First-principles data

C15H15ClCuN3 [Cmc21] by r2SCAN + spin-orbit coupling -> r²SCAN energy gap with spin-orbit interaction 2.03 eV
SnSr3S4 [Pmm2] by r2SCAN + spin-orbit coupling -> r²SCAN energy gap with spin-orbit interaction 0.85 eV
Ba2BiInTe5 [Cmc21] by r2SCAN + spin-orbit coupling -> r²SCAN energy gap with spin-orbit interaction 0.92 eV
Ag3PSe4 [P-43n] by r2SCAN + spin-orbit coupling -> r²SCAN energy gap with spin-orbit interaction 0.36 eV
Hf2CeBa3O9 [P-3m1] by r2SCAN + spin-orbit coupling -> r²SCAN energy gap with spin-orbit interaction 2.58 eV
AlPSe4 [I222] by r2SCAN + spin-orbit coupling -> r²SCAN energy gap with spin-orbit interaction 1.58 eV
C5H7N3 [P212121] by r2SCAN + spin-orbit coupling -> r²SCAN energy gap with spin-orbit interaction 3.51 eV
Bi2BaF12 [P1] by r2SCAN + spin-orbit coupling -> r²SCAN energy gap with spin-orbit interaction 3.21 eV
HgMg2Cs3F9 [P-3m1] by r2SCAN + spin-orbit coupling -> r²SCAN energy gap with spin-orbit interaction 3.89 eV
Y2Ag2Se3S [Cm] by r2SCAN + spin-orbit coupling -> r²SCAN energy gap with spin-orbit interaction 1.34 eV
alpha-V2O5 [Pmmn] by r2SCAN + spin-orbit coupling -> r²SCAN energy gap with spin-orbit interaction 2.05 eV; vs experiment: band gap = 2.17 eV (n-type, bulk oxide)
C24H22N8O8Zn [P-1] by r2SCAN + spin-orbit coupling -> r²SCAN energy gap with spin-orbit interaction 2.53 eV
RhZnNaF6 [P-31c] by r2SCAN + spin-orbit coupling -> r²SCAN energy gap with spin-orbit interaction 2.71 eV
C5H7Cl2NO2 [P21/c] by r2SCAN + spin-orbit coupling -> r²SCAN energy gap with spin-orbit interaction 3.29 eV
ZrNa2SeS2 [C2/m] by r2SCAN + spin-orbit coupling -> r²SCAN energy gap with spin-orbit interaction 1.95 eV
C16H13ClN2O3 [Cc] by r2SCAN + spin-orbit coupling -> r²SCAN energy gap with spin-orbit interaction 2.54 eV
NbBr2Cl2 [Immm] by r2SCAN + spin-orbit coupling -> r²SCAN energy gap with spin-orbit interaction 1.25 eV
NaLi3Mg4F12 [Im-3] by r2SCAN + spin-orbit coupling -> r²SCAN energy gap with spin-orbit interaction 8.27 eV
α-ZnP2 [P43212] by r2SCAN + spin-orbit coupling -> r²SCAN energy gap with spin-orbit interaction 1.63 eV; vs experiment: band gap = 2.21 eV (optical spectra)
CaHI [P4/nmm] by r2SCAN + spin-orbit coupling -> r²SCAN energy gap with spin-orbit interaction 3.47 eV
C11H11CdNO5 [P-1] by r2SCAN + spin-orbit coupling -> r²SCAN energy gap with spin-orbit interaction 3.52 eV
Al4Si2O9HF3 [Pc] by r2SCAN + spin-orbit coupling -> r²SCAN energy gap with spin-orbit interaction 6.71 eV
C6H16N6NiS2 [P-1] by r2SCAN + spin-orbit coupling -> r²SCAN energy gap with spin-orbit interaction 1.61 eV
FrNbAs2O8 [C2/m] by r2SCAN + spin-orbit coupling -> r²SCAN energy gap with spin-orbit interaction 3.09 eV
Hf2ON2 [P1] by r2SCAN + spin-orbit coupling -> r²SCAN energy gap with spin-orbit interaction 2.40 eV
C2H8N2S2Zn2 [Pbca] by r2SCAN + spin-orbit coupling -> r²SCAN energy gap with spin-orbit interaction 3.72 eV
GaAgOS [P21/c] by r2SCAN + spin-orbit coupling -> r²SCAN energy gap with spin-orbit interaction 1.25 eV
ScAgLi2F6 [R3] by r2SCAN + spin-orbit coupling -> r²SCAN energy gap with spin-orbit interaction 3.75 eV
Ga2Na2Te3 [C2/m] by r2SCAN + spin-orbit coupling -> r²SCAN energy gap with spin-orbit interaction 1.48 eV
PaLiGeS4 [Imma] by r2SCAN + spin-orbit coupling -> r²SCAN energy gap with spin-orbit interaction 0.81 eV
C15H14N2OS [P-1] by r2SCAN + spin-orbit coupling -> r²SCAN energy gap with spin-orbit interaction 2.82 eV
yttrium oxyiodide [P4/nmm] by r2SCAN + spin-orbit coupling -> r²SCAN energy gap with spin-orbit interaction 3.64 eV